First-principles data

Crystal & Symmetry & Case & Theory & Remark & Result & experiment \\
\hline
InAlGa2O6 & #146 & - & PBE+D3 & doubtful & hole mass (harmonic mean over directions) 1.596 m_e & - \\
In3P2Sb & P3m1 & Sn substituting for Sb, 1 in 4 & DFT (PBEsol) & - & lattice constant a 4.270 Å; lattice constant c 10.72 Å; mean distance from the doped site to its 4 nearest neighbours 2.748 Å; change in volume per atom -0.407 % & - \\
zincblende SiGe & - & (110) surface, film thickness: 13.9 Å, termination: H & r²SCANh & - & calculated smallest direct gap 1.642 eV & - \\
fergusonite yttrium tantalate & C2/c, No. 15 & - & DFT (r2SCAN) & - & static dielectric constant 18.7 & - \\
Cd$_3$ZnO$_4$ & C2/m, No. 12 & - & r²SCAN0+D4 & - & calculated smallest direct gap 2.088 eV & Cd3ZnO4 (alloy, Fm-3m): optical gap = 2.8 eV \\
magnesite (magnesium carbonate) & - & neutral O monovacancy, vs. pure elements, 30 atoms/cell & optB88-vdW & doubtful: it includes the strain energy of another functional's geometry & formation energy 5.15 eV & - \\
ZrTiO$_4$ (zirconium titanate) & P2$_1$, No. 4 & (001) surface, thickness t = 15.2 Å & vdW-DF-cx & doubtful: it includes the strain energy of another functional's geometry & surface energy 2.62 J/m² & - \\
L11 NiCu & R-3m & (11-20) surface, 4.9 Å film & DFT (PBEsol) & - & surface energy 2.43 J/m² & - \\